Cs2CuCl4 (I4/mmm): calculated and measured properties

Net moment. Experiment gives 0.1457 μB (saturation moment per atom, along c, 2 K, magnetometry). Calculations give 0.076 μB/atom with PBEsol, 0 μB/atom with LDA and 0.09 μB/atom with PBE.